Computed values

compound & space group & case & experiment & functional & result \\
\hline
AuBSe2 & P3m1 & - & - & PBE+D3(BJ) & cell length a 3.061 Å; c 9.374 Å; crystallographic density D$_x$ 7.983 g/cm³; mean nearest-neighbour distance 2.264 Å; shortest B–neighbor distance in the first coordination shell 1.985 Å; longest B–neighbour distance in the first coordination sphere 2.024 Å \\
orthorhombic IrIn$_2$ & Fddd & (010) biaxial strain, ε = -1.6% & - & PBE & cell length a 5.322 Å; b 10.12 Å; c 18.00 Å; crystallographic density D$_x$ 11.57 g/cm³; mean nearest-neighbour distance 2.735 Å; shortest Ir–neighbor distance in the first coordination shell 2.713 Å \\
orthorhombic SrMgH$_4$ & Cmc2$_1$ & at 4 gigapascals & SrMgH4 (Cmc21): a = 3.966, b = 13.685, c = 5.575 Å (295 K, neutron powder diffraction, on the paper's own axes) & PBE & cell length a 3.911 Å; b 13.02 Å; c 5.388 Å; crystallographic density D$_x$ 2.807 g/cm³; mean nearest-neighbour distance 1.963 Å; shortest Sr–neighbor distance in the first coordination shell 2.364 Å \\
hexagonal MgB$_2$ & - & - & - & MS2 & electronic density of states near the Fermi level (within about 0.2 eV) 0.219 states/eV per atom; average band velocity magnitude at E$_F$ 8.272 10⁵ m/s \\
cubic perovskite PbSnO$_3$ & Pm$\bar{3}$m & - & PbSnO3 (Fd-3m): volume 15.39 Å³/atom (diffraction) & PBE & mean atomic volume 14 Å³/atom \\
Hf3SiO8 & P-43m & - & - & revPBE & E$_{form}$ -3.1 eV atom⁻¹ \\
AlH3 & R-3c & - & - & PW91 & m$_e$* 0.31 mₑ \\
trigonal SnGe$_5$Si$_2$ & P3m1 & -1% uniaxial deformation along [0001] & - & r2SCAN & electronic density of states near the Fermi level (within about 0.2 eV) 0.053 states/eV per atom; total energy per atom referenced to zero strain 1.256 meV/atom; uniaxial stress (tension positive) -1.598 GPa \\